According to PW91+SOC, TaNb3Se6 (Pm) (+2% biaxial strain in the (001) plane, other dimensions held) has a calculated band gap of 0.00 eV.

At the DFT (PBEsol) level, delafossite AgInO2 (R-3m) shows a volume of 14.7 Å³ per atom. When it is measured, the volume is 14.63 Å³/atom (diffraction).